At the SevenNet-0 (machine-learned potential) level, orthorhombic lanthanum neodymium indium oxide (LaNdIn₂O₂) (Imma) shows a bulk modulus of 57 GPa.
At the r2SCAN+D3(BJ)-ATM level, tetragonal Rb₄OBrI (I4mm) (on the lattice of K4OBrI) shows a lowest optical phonon at the zone centre (negative if imaginary) of 34.93 cm⁻¹.
According to DFT-PBEsol, tetragonal magnesium indium carbide (Mg₆In₂C) (P4/mmm) has an elastic constant C44 of 44.24 GPa, a Poisson's ratio (Hill average) of 0.208, a longitudinal speed of sound in a polycrystal of 5.299 km/s, a transverse speed of sound in a polycrystal of 3.218 km/s and an elastic Debye temperature of 391.9 K.
In the lab, unstrained TiN (rock-salt (B1), Fm-3m) shows a band gap of 0 eV (a metal, no gap). According to r2SCAN+D3(BJ), rock-salt TiN (Fm-3m) (+1% biaxial strain in the (001) plane) has a computed band gap of 0.00 eV.
According to DFT-PBEsol, tetragonal indium tin bismuth antimonide (In₂Sn₂BiSb) (P4̄m2) (remark: doubtful: the cells may differ in a second way, such as a distortion that only some of them made, so their differences needn't come from the stated change) has a highest zone-centre vibration of the computed cell of 114.0 cm⁻¹.
At the HSE12 level, orthorhombic GaAl₂B₂As₅ (Imm2) shows a computed smallest direct gap of 1.376 eV.
According to DFT (LDA), stannite Zn₂CuInS₄ has a computed band gap of 0.83 eV.
At the DFT-r2SCAN level, alpha-Ta2C (P-3m1) (remark: without LO-TO splitting) shows a highest zone-center phonon frequency of 654 cm⁻¹.
At the WC level, Y2Ni2GeSi (P-6m2) (remark: doubtful: it includes the strain energy of another functional's geometry) shows a formation energy of -0.82 eV per atom.
At the LAK level, tetragonal Zr₄SeS₃ (I4mm) (remark: doubtful: it includes the strain energy of another functional's geometry) shows a formation energy of -1.49 eV per atom.
According to rSCAN, Na2SnZrS4 (P2/m) has a computed band gap of 0.00 eV.
At the PET-OMat-S (machine-learned potential) level, monoclinic hafnium zirconium oxide (Hf₃ZrO₈) (C2/m) (remark: without LO-TO splitting) shows a highest zone-center phonon frequency of 767 cm⁻¹.
According to PET-OMat-S (machine-learned potential), trigonal intermetallic Zr₂Cu₄ZnAl (P3̄m1) (remark: without LO-TO splitting) has a highest zone-center phonon frequency of 306 cm⁻¹.
According to DFT-r2SCAN, TaNi2Si3 (P-4m2) has a volume of 14.2 Å³ per atom.
In experiments on SrGeP2O8 (C2/c), the volume is 12.17 Å³/atom (293 K, diffraction). According to DFT-HSE06, beta-SrGeP₂O₈ has a volume of 12.3 Å³ per atom.
At the DFT-r2SCAN level, Sr2PtPd3 (R-3m) (+1.6% biaxial strain in the (10-10) plane, other dimensions held) (remark: without LO-TO splitting) shows a highest zone-center phonon frequency of 195 cm⁻¹.
When unstrained FeAl (Pm-3m) is measured, the ordered moment is 0 μB (for Fe). According to DFT-r2SCAN, orthorhombic intermetallic FeAl (Imma) (+3% biaxial strain in the (001) plane) has a density of states within about 0.2 eV of the Fermi level of 0.531 states/eV per atom, a mean Fermi velocity of 4.110 10⁵ m/s, a spin polarisation near the Fermi level of -52.96 %, a largest spin moment on one atom of 2.509 μB, an energy relative to the unstrained cell of 19.05 meV/atom and a mean in-plane stress, positive in tension of 7.524 GPa.
At the PET-OMat-S (machine-learned potential) level, rhombohedral Hg₄Mg₃Se₂Te₅ (R3m) shows a lowest optical phonon at the zone centre (negative if imaginary) of 12.08 cm⁻¹.
At the r2SCAN+rVV10 level, tetragonal GePtO₄ (I4₁md) shows a formation energy of -1.28 eV per atom.
According to DFT-r2SCAN, Cs2BaSrCl6 (P4/m) has a mean electron effective mass of 0.44 electron masses.
According to DFT (LDA), triclinic BeAl₂Te₃Se (P1) (+3% uniaxial strain along [100], other dimensions held) has an energy relative to the unstrained cell of 4.568 meV/atom and a uniaxial stress, positive in tension of 1.904 GPa.
At the mBEEF level, Zr₂SnC MAX phase shows a computed band gap of 0.00 eV.
At the DFT-r2SCAN level, rhombohedral cadmium gallium oxide (Cd₂Ga₂O₅) (R3m) shows a computed smallest direct gap of 0.443 eV.
At the HISS+SOC level, tetragonal intermetallic VAgAl₂ (P4/mmm) shows a computed band gap of 0.00 eV.
According to HSE06+D3(BJ), Pt2Te3S (P-3m1) has an elastic constant C44 of 52.55 GPa, a highest zone-centre vibration of the computed cell of 305.2 cm⁻¹ and a Poisson's ratio (Hill average) of 0.246.
According to DFT-r2SCAN, tetragonal strontium ruthenium phosphide (SrRuP) (P4/nmm) (-1.6% biaxial strain in the (001) plane) (remark: without LO-TO splitting) has a highest zone-center phonon frequency of 377 cm⁻¹.
At the PET-OMat-S (machine-learned potential) level, V2PdC (R3m) shows a bulk modulus of 190 GPa.
At the DFT-PBEsol level, monoclinic intermetallic Lu₃Pd₆AgAu₂ (C2/m) shows a density of states within about 0.4 eV of the Fermi level of 0.247 states/eV per atom, a shear modulus (Hill average) of 62.26 GPa, a Young's modulus (Hill average) of 164.4 GPa, a highest zone-centre vibration of the computed cell of 179.8 cm⁻¹, an energy of mixing from LuPd2Ag and LuPd2Au in the P4/mmm structure of -0.954 meV/atom and a Poisson's ratio (Hill average) of 0.320.
According to MACE-MPA-0 (machine-learned potential), orthorhombic chromium boride (CrB₄) (Immm) (+1.6% uniaxial strain along [100]) (remark: without LO-TO splitting) has a highest zone-center phonon frequency of 876 cm⁻¹.
At the DFT-HSE06 level, orthorhombic chromium telluride (Cr₅Te) (Cmmm) (at 8 GPa) shows a volume of 12.1 Å³ per atom.
According to optB88-vdW, hexagonal lanthanum palladium copper germanide (La₂PdCuGe₂) (P6̄m2) (+1.6% uniaxial strain along [1-100]) has a density of states within about 0.2 eV of the Fermi level of 0.607 states/eV per atom.
According to DFT-PBEsol, tetragonal intermetallic Zr₂AgAl (I4/mmm) (remark: doubtful) has a resistivity times mean free path, ρλ (along c) of 14.89 10⁻¹⁶ Ω m².